First-principles data

## hexagonal RbLiWO₄ [P6₃], lattice fixed to that of RbLiCrO₄
PET-OMat-S (machine-learned potential) results
modulus of rigidity (Hill average): 12.87 GPa
modulus of elasticity (Hill average): 35.04 GPa
C11: 54.51 GPa
C12: 34.23 GPa
C13: 32.25 GPa
C33: 75.67 GPa

## rhombohedral CaMgPH [R-3m], +2% (0001) biaxial strain
TPSS results
mean atomic volume: 19.1 Å³/atom

## Hf3PtSe8 [P-1], P-1 order
r²SCAN+D3(BJ) results
reciprocal of the direction-averaged inverse hole effective mass: 0.303 m_e

## orthorhombic Tl₂CrFCl₃ [Immm]
r²SCAN+rVV10 results
remark: doubtful: it includes the strain energy of another functional's geometry
formation enthalpy: -1.58 eV/atom

## tetragonal LiTiPt₆ [P4/mmm]
PET-OMat-S (machine-learned potential) results
bulk elastic modulus: 200 GPa

## trigonal Hg₃Mg₃SSe₅ [P3m1]
vdW-DF-cx results
formation enthalpy: -0.78 eV/atom

## monoclinic iron oxychloride [P2/c], lattice fixed to that of FeOBr
rVV10 results
magnetic moment per atom: 0.00 Bohr magnetons per atom

## monoclinic BaLaNiSbO₆ [Cm]
PBEsol results
ρ: 7.141 g/cm³
mean NN distance: 2.106 Å
a: 9.794 Å
b-axis length: 5.655 Å
c-axis lattice parameter: 5.708 Å
β (conventional cell): 125.6 °

## Rb2GeH5F [I4mm]
r2SCAN results
θD from elastic constants: 228.2 K

## monoclinic H₂V₂O₅ [C2/m], -1.2% (001) biaxial strain
r2SCAN results
longest O bond length in the first coordination shell: 1.758 Å
(001) out-of-plane strain: 0.603 %

## NaSbS2 [C2/m], +1.5% biaxial strain in the (001) plane
r2SCAN results
average in-plane normal stress (+ tensile, − compressive): 1.251 GPa

## NiCoPd3Al [P-6m2]
PET-OMat-S (machine-learned potential) results
frequency of the lowest Γ-point optical mode (negative values denote imaginary frequencies): -73.33 1/cm

## tetragonal SrSnO3 [I4/mcm], at 3 GPa
HSE06 results
calculated band gap: 3.72 eV
measured: SrSnO3 (Pnma) at ambient pressure: optical gap = 4.1 eV (roughly, an indirect gap, at an unstated temperature)

## monoclinic Zr₄PbSiN₂ [P2/m]
HSE06 results
θD from elastic constants: 395.4 K

## NaCu2LaP2 [P-3m1]
TM results
DOS within ~0.2 eV of EF: 0.140 states/eV per atom

## hexagonal manganese monogermanide [P6/mmm], alternating spin-up and spin-down (0001) planes
r2SCAN results
mean atomic volume: 15.2 Å³/atom

## orthorhombic RuCoNiSi₆ [Imm2], under 6 GPa
r²SCAN+rVV10 results
DOS within ~0.2 eV of EF: 0.298 states/eV per atom

## rhombohedral Al₅NPAs₃ [R3m]
HSE06 results
mean atomic volume: 19.7 Å³/atom

## SeOH2 [Pca21], at 3 GPa
r²SCAN+D3(BJ) results
calculated band gap: 2.26 eV

## orthorhombic RuPt₄NiGe₄ [Amm2]
BEEF-vdW results
mean atomic volume: 16.0 Å³/atom

## tetragonal Cr₂Ru₃Ga [P4/mmm]
r2SCAN results
remark: doubtful: it includes the strain energy of another functional's geometry
formation enthalpy: -0.06 eV/atom

## tetragonal Ca₃Sc₂O₆ [I4/mmm]
DD-r²SCANH results
calculated minimum direct band gap: 5.551 eV

## tetragonal MnFe₄Co₁₅ [P4/mmm]
PBEsol results
formation enthalpy: 0.04 eV/atom

## tetragonal V₇Cu [I4/mmm]
PBEsol results
DOS within ~0.2 eV of EF: 1.186 states/eV per atom